With PBEsol on HSE06 bands + spin-orbit coupling, we obtain for orthorhombic GaB$_{3}$N$_{2}$P$_{2}$ (Imm2) an electron mobility at 300 K (mean over directions) of 31.23 cm²/(V s).
With r2SCAN, we obtain for SrNbO3 (P4/mbm) a volume of 13.1 Å³ per atom. Experiment gives SrNbO3 (Pnma) a volume of 13.07 Å³/atom (diffraction).
Calculations on chalcopyrite ZnSnP$_{2}$ (I$\bar{4}$2d) (+2% biaxial strain in the (001) plane) with B3LYP yield a calculated band gap of 1.77 eV. In experiments on unstrained ZnSnP2 (I-42d), the band gap is 1.45 eV (298 K).
Calculations on cubic CaSn$_{3}$Te$_{4}$ (Pm$\bar{3}$m) with HSE06 (remark: doubtful: it includes the strain energy of another functional's geometry) yield an energy of mixing from SnTe and CaTe in the Fm-3m structure of -21.05 meV/atom.
With PBEsol, we obtain for LaMoN3 (Pmc21) (remark: doubtful: it relaxed to a cell whose proportions differ from the given one's by over 8%) a volume of 12.8 Å³ per atom.
With PET-MAD-S 1.6+D3(BJ) (machine-learned potential), we obtain for cubic CaCdSi (F$\bar{4}$3m) a volume of 24.1 Å³ per atom.
With r2SCAN, we obtain for In2B5N6P (R3m) a volume of 9.3 Å³ per atom.
Calculations on wurtzite AlAs (P63mc) (-1.2% uniaxial strain along [0001]) with SG4 yield an energy relative to the unstrained cell of 1.357 meV/atom and a uniaxial stress, positive in tension of -1.559 GPa.
With PET-OMat-S (machine-learned potential), we obtain for rhombohedral La$_{2}$AsTe (R$\bar{3}$m) (+1% biaxial strain in the (11-20) plane) a volume of 32.2 Å³ per atom.
Calculations on hexagonal Ag$_{5}$In (P$\bar{6}$m2) with PET-MAD-S 1.6 (machine-learned potential) yield a bulk modulus of 71 GPa.
With N12-SX, we obtain for trigonal CaAg$_{2}$Se$_{2}$ (P$\bar{3}$m1) (on the lattice of SrAg2Se2) a calculated band gap of 1.33 eV.
Calculations on Sb4SeTe5 (C2/m) with HSE06 yield a calculated band gap of 0.00 eV.
Calculations on hexagonal ZnTe (P6$_{3}$mc) (at 1 GPa) with HSE06 yield a volume of 28.4 Å³ per atom. In the lab, ZnTe (F-43m) at ambient pressure shows a volume of 28.22 Å³/atom (diffraction).
With HISS, we obtain for AgSeO3 (P21/m, #11) a lowest optical phonon at the zone centre (negative if imaginary) of -48.74 cm⁻¹.
With r2SCAN, we obtain for tetragonal Sc$_{6}$CuAuIn$_{4}$ (I4/mmm) (-3% biaxial strain in the (001) plane) a strain normal to the (001) plane of 4.429 %.
Calculations on cubic Ba$_{2}$GaVO$_{6}$ (Fm$\bar{3}$m) with PET-MAD-S 1.6 (machine-learned potential) yield a longitudinal speed of sound in a polycrystal of 6.822 km/s, a transverse speed of sound in a polycrystal of 3.968 km/s and an elastic Debye temperature of 567.9 K.
Calculations on rhombohedral Cs$_{2}$Ge$_{2}$O$_{3}$ (R$\bar{3}$m) with MACE-MPA-0 (machine-learned potential) yield an elastic constant C44 of 8.78 GPa, a Poisson's ratio (Hill average) of 0.208, a longitudinal speed of sound in a polycrystal of 3.395 km/s, a transverse speed of sound in a polycrystal of 2.062 km/s and an elastic Debye temperature of 228.3 K.
With HISS, we obtain for tetragonal NbAg$_{4}$ (I4/m) (-3% biaxial strain in the (001) plane) a lowest optical phonon at the zone centre (negative if imaginary) of 120.4 cm⁻¹.
Calculations on orthorhombic Cu$_{3}$Zn$_{2}$Al (Cmmm) with PBEsol+D3(BJ) (remark: doubtful: it includes the strain energy of another functional's geometry) yield a formation energy of -0.16 eV per atom.
Calculations on tetragonal Cd$_{5}$STe$_{4}$ (I$\bar{4}$m2) with r2SCAN yield a density of 5.543 g/cm³, a mean distance to the nearest neighbour of 2.762 Å, a lattice constant a of 4.562 Å, a lattice constant c of 31.80 Å and a mean distance from the Cd site to its 4 nearest neighbours of 2.784 Å.
With r2SCAN, we obtain for trigonal Mg$_{3}$Cu$_{3}$S$_{4}$Te$_{2}$ (P3m1) (at 1 GPa) a volume of 22.1 Å³ per atom.
With PBEsol, we obtain for rhombohedral Sr$_{3}$As$_{2}$O$_{8}$ (R$\bar{3}$m) a volume of 13.8 Å³ per atom.
With r2SCAN, we obtain for YSc2GaN4 (R3m) a hole mass (harmonic mean over directions) of 0.668 m_e.
Calculations on tetragonal Ba$_{3}$In$_{2}$O$_{6}$ (I4/mmm) (+1% uniaxial strain along [110]) with optB88-vdW yield a calculated smallest direct gap of 1.376 eV.